Calculated properties

Compound, Symmetry, System, experiment, Method, Remark, Result
Mg2NiGe, No. 139, -, -, DFT-PBE, -, formation energy from the elements -0.10 eV per atom
Ni4Be3PbBi, No. 156, -, -, "a learned potential, on a structure that the potential relaxed and DFT didn't", -, "volume of the MLFF-optimized structure without DFT optimization 13.66 Å³ per atom; formation energy from a machine-learning potential on its own relaxed structure without DFT relaxation -0.226 eV per atom; energy relative to competing phases from a machine-learning potential, on a geometry optimized with the potential but not with DFT 88 meV/atom"
Cu2HfCl4F2, No. 69, -, -, DFT-r2SCAN, -, volume 24.2 Å³ per atom
Bi2O2Te, No. 139, -, -, DFT-r2SCAN, -, G 35 GPa; Young's modulus 92 GPa
MgPb5, No. 167, -, -, DFT-r2SCAN, -, total magnetic moment per atom 0.00 μB/atom
PaCoAsH2, No. 187, -, -, DFT-r2SCAN, -, volume 11.8 Å³ per atom
BaPdAs, No. 187, -, -, DFT-r2SCAN, -, volume 26.2 Å³ per atom
Na2FeH5, No. 8, -, -, DFT-r2SCAN, -, ρ_calc 2.21 g/cm³; energy of cohesion 2.45 eV per atom
rhombohedral La2NiMnO6, R-3, start: HSE06, -, DFT (HSE06), -, energy gap Eg of the HSE06 starting point for one-shot GW 2.76 eV
CoTa2O6, No. 70, -, -, r²SCAN+U, -, total magnetic moment per atom 0.00 μB/atom
HoPd2Si2, No. 139, -, -, DFT-r2SCAN, -, formation energy from the elements -0.97 eV per atom
Fe2OCl4, No. 12, -, -, r²SCAN+rVV10, -, ρ_calc 3.12 g/cm³; ΔE vs. competing phases 38 meV/atom; energy of cohesion 3.82 eV per atom
HfCo6, P-6m2, -, -, DFT-r2SCAN, -, ρ_calc 10.33 g/cm³; energy of cohesion 5.04 eV per atom; density of states at the Fermi level 0.59 per eV per atom
Nb4N5, No. 87, -, volume 11.28 Å³/atom (diffraction), r²SCAN+rVV10, -, volume 11.2 Å³ per atom
CsMgPtF5, No. 74, -, -, DFT-r2SCAN, -, ρ_calc 5.67 g/cm³; ΔE vs. competing phases 94 meV/atom; energy of cohesion 4.25 eV per atom
SrCu2O3, P4/mmm, -, -, DFT-r2SCAN, -, formation energy from the elements -1.34 eV per atom
RbNiBr3, P63/mmc, -, volume 28.40 Å³/atom (diffraction), DFT-PBE, -, volume 30.4 Å³ per atom
Lu2HgTe4, Fd-3m, -, -, r²SCAN+rVV10, -, bulk modulus B 48 GPa
Th2N2S, No. 164, -, "density 9.04 g/cm³ (Ce2O2S type, X-ray density, X-ray diffraction)", DFT-PBE, -, ρ_calc 8.96 g/cm³; ΔE vs. competing phases -277 meV/atom; energy of cohesion 7.23 eV per atom
MgS2, R-3m, -, -, HSEsol, -, formation energy from the elements -0.98 eV per atom
Na2LaBiTe4, No. 12, -, -, r²SCAN+rVV10, -, total magnetic moment per atom 0.00 μB/atom
EuCdSn, P-62m, -, -, r²SCAN+rVV10, the magnetic order is undecided, total magnetic moment per atom 2.33 μB/atom
BaHgSe2, No. 26, -, band gap 1.56 eV (optical diffuse reflectance spectroscopy), DFT-HSE06, -, computed Eg^dir 1.60 eV
KLiF2, No. 122, -, -, r²SCAN0, -, computed Eg^dir 10.08 eV; ρ_calc 2.57 g/cm³; ΔE vs. competing phases 54 meV/atom
Fe2O3, Pna21, -, "Fe2O3 (Pna21): band gap 2.1 eV (film, Tauc plot)", r²SCAN+U, -, computed Eg^dir 2.26 eV
Cs3Fe2W9O30, No. 8, -, -, r²SCAN+U, the magnetic order is undecided, total magnetic moment per atom 0.16 μB/atom
NiTeO4, No. 113, -, -, r²SCAN+U, -, computed Eg^dir 1.04 eV
CsCl-type GdCd, -, -, -, DFT-r2SCAN, -, ρ_calc 8.44 g/cm³; energy of cohesion 2.91 eV per atom; density of states at the Fermi level 0.57 per eV per atom
LiMoO2, No. 166, -, -, DFT-HSE06, -, HSE06 band gap 2.85 eV
AgMn2BS4, No. 31, -, -, DFT-r2SCAN, -, formation energy from the elements -0.73 eV per atom
CaYON, P21/c, -, -, DFT-PBE, -, ρ_calc 4.51 g/cm³; ΔE vs. competing phases 77 meV/atom; energy of cohesion 5.87 eV per atom
S, P3121, -, "S (β (monoclinic), P21/c): formation enthalpy 0.3 kJ/mol", r²SCAN+rVV10, -, formation energy from the elements 0.02 eV per atom